Ga₃BiO₆ in P6₃/mmc by r2SCAN+rVV10 => volume 10.4 Å³/atom
Pt₈Fe₂MnCrMo₄ in P4/mmm by DFT (r2SCAN) (remark: the magnetic order is undecided) => largest atomic moment 3.94 μB, magnetisation 0.33 T, size of the spin polarisation at Fermi level 9 %, lead of parallel spins over the best other order -183 meV per magnetic atom
Bi₂Sb₂TeSe₅ in P2₁/m by hybrid DFT (HSE06) => theoretical band gap 0.65 eV
NbCo₂SrN₃ in Cmc2₁ by DFT (r2SCAN) => magnetic moment 0.00 μB/atom
Ti₃Al₂O₅ in P-1 by r2SCAN+U => energy above competing phases 85 meV/atom
Sn₂GeAs₄ in I-42m by r2SCAN+rVV10 => magnetic moment 0.00 μB/atom
Ga₂Ir₄FeMn₂Zr in P4/mmm by DFT (r2SCAN) => bulk modulus 195 GPa
PtMn₃ in P-4m2, double counting: fixed, kelvin: 600 by PBEsol+DMFT at 600 K with a fixed double counting => magnetic ions' share of the states at the poorer edge of the gap by DMFT, taken as 0 if there is no gap or a wide band sets it 0.00 %, mean lasting moment of the Mn atoms by DMFT 3.60 μB
α-PbO2-type germanium dioxide by DFT (r2SCAN) => electronic permittivity by r2SCAN 4.11 [measured: GeO2 (P42/mnm): electronic permittivity = 4.4 (along c)]
Eu₂Cs₃Cl₉ in P-3m1 by hybrid DFT (HSE06) => theoretical least direct gap 2.25 eV
AlZnPO in Pca2₁ by r2SCAN+rVV10 => density 3.79 g/cm³, energy above competing phases 199 meV/atom, cohesive energy 4.39 eV/atom
monoclinic GeP in C2/m by G0W0@r2SCAN => least direct gap by G0W0 from r2SCAN 1.89 eV, excess of the least direct gap over the band gap by G0W0 from r2SCAN 0.24 eV [measured: band gap = 0.9 eV]
Ti5Co6Ni2Cu2In5 in I-4m2 by DFT-PBEsol => volume 13.8 Å³/atom
1T-vanadium disulfide by r2SCAN+DMFT at 600 K with a fixed double counting, paramagnetic => paramagnet's gap by DMFT 0.0 eV, mass enhancement by DMFT 1.42, largest instantaneous local moment along one axis by DMFT 1.80 μB, paramagnet's largest lasting local moment along one axis by DMFT 0.42 μB
Hg2ZnSe2I2 in C2 by DFT (r2SCAN) => volume 33.2 Å³/atom
Mn3ReO8 in P-3m1 by DFT (r2SCAN) => largest atomic moment 3.03 μB, lead of parallel spins over the best other order -58.2 meV per magnetic atom
NaSc(CO3)2 in R-3 by DFT (r2SCAN) => bulk modulus 61 GPa
CoCuBi₂O₆ in P2₁/m by r2SCAN+U+rVV10 => theoretical band gap 0.38 eV
Mn₂Li₂GeO₅ in P2₁ by DFT (r2SCAN) => density 3.98 g/cm³, energy above competing phases 25 meV/atom, cohesive energy 4.81 eV/atom
HfVMnC in I4mm by DFT (r2SCAN) => volume 13.3 Å³/atom
Os₂PdO₆ in Immm by hybrid DFT (HSE06) => theoretical band gap 0.95 eV
CdCu₃SbS₅ in C222 by r2SCAN+rVV10 => volume 20.2 Å³/atom
Pt₆RuY₄Ge₆ in Im-3m by DFT (r2SCAN) => magnetic moment 0.00 μB/atom
BeCN₂ in P2₁/c by r2SCAN, from the elastic constants => longitudinal sound speed of a polycrystal 11.31 km/s, shear sound speed of a polycrystal 6.53 km/s, Debye temperature from the elastic constants 955 K